First-principles data

1. CsCl-type TlI (Pm-3m): r²SCAN+rVV10 volume per atom 36.7 A^3/atom; vs experiment: volume = 36.99 Å³/atom (diffraction)
2. Lu3CuC4 (Immm): r²SCAN volume per atom 12.9 A^3/atom
3. KAgO (Ibam): r²SCAN+rVV10 volume per atom 19.4 A^3/atom; vs experiment: KAgO (I-4m2): volume = 22.34 Å³/atom (diffraction)
4. LaNi2Sb2 (P4/nmm): GGA-PBEsol volume per atom 19.7 A^3/atom
5. hexagonal yttrium disilicide, no spin: r²SCAN volume per atom 19.1 A^3/atom; vs experiment: YSi2 (P6/mmm): volume = 17.53 Å³/atom (diffraction)
6. SrPb(TeO3)2 (Pm): rev-vdW-DF2 volume per atom 16.8 A^3/atom
7. Nb2Sb3S4Cl (P-6m2): vdW-DF-cx volume per atom 21.5 A^3/atom
8. NaPbBi2 (P4/mmm): r²SCAN+rVV10 volume per atom 29.4 A^3/atom
9. Li2Mg2In3P5 (I-4m2): r²SCAN+rVV10 volume per atom 21.7 A^3/atom
10. ZrCl3 (P63/mcm): r²SCAN+rVV10 volume per atom 26.2 A^3/atom; vs experiment: ZrCl3 (C2/m): volume = 40.84 Å³/atom (diffraction)
11. calcium hydride chloride (CaHCl) (P-6m2): r²SCAN volume per atom 17.1 A^3/atom; vs experiment: CaHCl (P4/nmm): volume = 16.96 Å³/atom (diffraction)
12. SrTh2N2F4 (P4/nmm): r²SCAN volume per atom 16.1 A^3/atom